Simulation summary

DFT-PBEsol predicts that cubic perovskite PbBaO3 has a modulus of rigidity (Hill average) of 65.93 GPa, an aggregate Young's modulus Y (VRH) of 165.7 GPa, a second-order elastic constant C11 of 228.6 GPa, a second-order elastic constant C12 of 55.80 GPa, a second-order elastic constant C44 of 54.96 GPa and a Hill-averaged Poisson ratio of 0.257.
DFT-PBE gives CsCl-type AlIr an average volume per atom of 13.7 Å3/atom.
DFT-r2SCAN predicts that Mo4SrBa3O16 in P1, #1 (+1.5% biaxial strain in the (010) plane, other dimensions held) has an elastic strain energy of 3.386 meV per atom and a mean in-plane stress σ∥ (positive = tensile) of 2.132 GPa.
DFT-PBE predicts that Fe2GeS4 in Fd-3m, #227 (-0.8% biaxial strain in the (001) plane) has a DOS near EF (about ±0.4 eV) of 0.499 states/eV per atom.
optB88-vdW gives Bi2Sn3 in Pn-3m, #224 (on the lattice of Hg3Bi2) (remark: doubtful) a DOS near EF (about ±0.2 eV) of 0.324 states/eV per atom.
DFT-r2SCAN gives CuAu-I ordered GaInAs2 (+1.6% biaxial strain in the (001) plane) an elastic strain energy of 3.878 meV per atom and a mean in-plane stress σ∥ (positive = tensile) of 1.486 GPa.
WC gives Co2RhIr in Cm, #8 (-2% uniaxial strain along [010]) a net magnetization of 0.56 μB per atom.
DFT-PBEsol predicts that Si3CGe2 in P3m1, #156 (+2.25% biaxial strain in the (0001) plane) has a lattice parameter a of 3.724 angstrom, a unit-cell parameter c of 9.034 angstrom, a ρ of 3.696 g/cm3, a mean nearest-neighbour distance of 2.171 angstrom, a minimum first-shell coordination distance d_min of C of 1.902 angstrom and a maximum distance from C to its first-shell neighbors of 1.902 angstrom.
DFT-PBEsol gives cubic perovskite FeSrO3 in Pm-3m, #221 (spins ferromagnetic) an average volume per atom of 11.0 Å3/atom.
DFT-PBEsol gives Pb3SnS4 in Pm-3m, #221 (on the lattice of SnPb3Se4) (remark: without LO-TO splitting) a highest-frequency Γ mode without LO–TO splitting of 106 cm-1.
Experimentally, TiZrO4 (alloy, Pbcn) has a band gap of 3.65 eV (diffuse reflectance at room temperature). DFT-PBE gives TiZrO4 in R-3m, #166 a theoretical minimum direct energy gap of 1.896 eV.
Stillinger-Weber (force field) predicts that wurtzite ZnSe in P6_3mc, #186 (+1% biaxial strain in the (0001) plane) has an elastic strain energy of 1.575 meV per atom and a mean in-plane stress σ∥ (positive = tensile) of 1.133 GPa.
DFT-r2SCAN gives ZrFe2Si2 in I4/mmm, #139 a DOS near EF (about ±0.2 eV) of 0.686 states/eV per atom.
DFT-r2SCAN gives LiSbCr4O8 in Imm2, #44 a highest spin moment of any atom of 2.810 μ_B.
PET-OMAD-S (machine-learned potential) predicts that CdMgTe2 in P4/mmm, #123 (-1% uniaxial strain along [001]) has an average volume per atom of 26.2 Å3/atom.
Measurements on unstrained CoLi2Cl4 (Cmmm) find a saturation moment per atom of 0.34 μB (powder, in a saturating field, 2.5 K, SQUID magnetisation at 70 kOe). DFT-PBE gives CoLi2Cl4 in Cmmm, #65 (-4.5% biaxial strain in the (001) plane, other dimensions held) a net magnetization of 0.43 μB per atom.